Simulation summary

At the PBEsol level, orthorhombic NiGe shows a unit cell dimension a of 5.327 angstrom, a b-axis length of 3.428 angstrom, a c-axis lattice parameter of 5.747 angstrom, a ρ of 8.312 g/cm3, an average nearest-neighbor distance of 2.324 angstrom and a shortest Ni nearest-neighbor distance of 2.324 angstrom. When NiGe (Pnma) is measured, a = 5.4, b = 3.45, c = 5.85 Å (powder, X-ray diffraction, on the paper's own axes).
At the r2SCAN level, Ba2 Nb1 O6 Ti1 (space group P4/mmm) shows an E_form of -3.28 eV per atom.
At the PET-OMAD-S (machine-learned potential) level, As1 Bi1 Ca1 Mg2 (space group P3m1) shows a V/N of 26.1 A^3/atom.
According to r2SCAN+rVV10, Fe3 Li3 O8 Te1 (space group R3̄m) (+1.6% uniaxial strain along [0001], other dimensions held) (remark: doubtful) has a near-Fermi-level density of states (DOS, window half-width ≈ 0.4 eV) of 0.235 states/eV per atom and a spin polarisation near the Fermi level of -99.98 %.
According to r2SCAN+D3(BJ), Al1 As2 Cl2 Nb1 (space group P2/m) (at 4 GPa) has a unit cell dimension a of 5.891 angstrom, a b-axis length of 2.972 angstrom, a c-axis lattice parameter of 6.562 angstrom, a ρ of 4.970 g/cm3, an average nearest-neighbor distance of 2.510 angstrom and a smallest first-neighbour distance of aluminum of 2.524 angstrom.
According to SevenNet-0 (machine-learned potential), Ge1 Si4 Sn2 (space group R3m) (-0.5% biaxial strain in the (0001) plane) has a V/N of 24.3 A^3/atom.
At the HSE06@PBE level, a 2D form of Bi1 Sb1 Se3 shows a computed VBM–CBM gap of 1.04 eV.
According to PET-OMat-S (machine-learned potential), a 2D form of Ge1 Se1 (-1.5% biaxial strain in its plane) (remark: doubtful: it relaxed to a cell whose proportions differ from the given one's by over 8%) has a lowest optical phonon frequency at Γ (imaginary shown as negative) of 70.02 cm^-1.
According to RPBE, ordered LiCl₀.₅I₀.₅ (space group R3̄m) has a V/N of 23.5 A^3/atom.
At the PBE level, Mn2NiSi (space group F-43m) (on the lattice of Mn2RuSi) shows a computed VBM–CBM gap of 0.00 eV.
According to PBE, Co1 Mn2 Ni1 (space group Pmmm) (at 12 GPa) has a net magnetization of 0.00 μ_B/atom.
At the PET-MAD-S 1.6+D3(BJ) (machine-learned potential) level, Sb2 Te3 (space group R3̄m) (-3% biaxial strain in the (0001) plane) (remark: without LO-TO splitting) shows a highest-frequency Γ mode without LO–TO splitting of 190 cm^-1. Experimentally, unstrained Sb2 Te3 (rhombohedral, R-3m) has a highest zone-centre phonon of 165 cm⁻¹ (Raman spectroscopy).